## Hf1 O4 Si1 (space group I4_1/amd, #141)
GGA-PBEsol results
volume: 10.8 Å³ per atom
experimental value: volume = 10.73 Å³/atom (diffraction)

## In2 O3 (space group C2/c, #15)
GGA-PBEsol results
volume: 17.6 Å³ per atom
experimental value: In2 O3 (R-3c): volume = 12.61 Å³/atom (diffraction)